Simulation summary

Calculations on ZrCuSiAs-type LaZnAsO with r²SCAN yield a calculated maximum gap around the Fermi energy of 0.876 eV and a calculated HOMO-LUMO gap of 0.876 eV. In experiments on it, the band gap is 1.5 eV (tetragonal ZrCuSiAs-type, quoted from earlier work).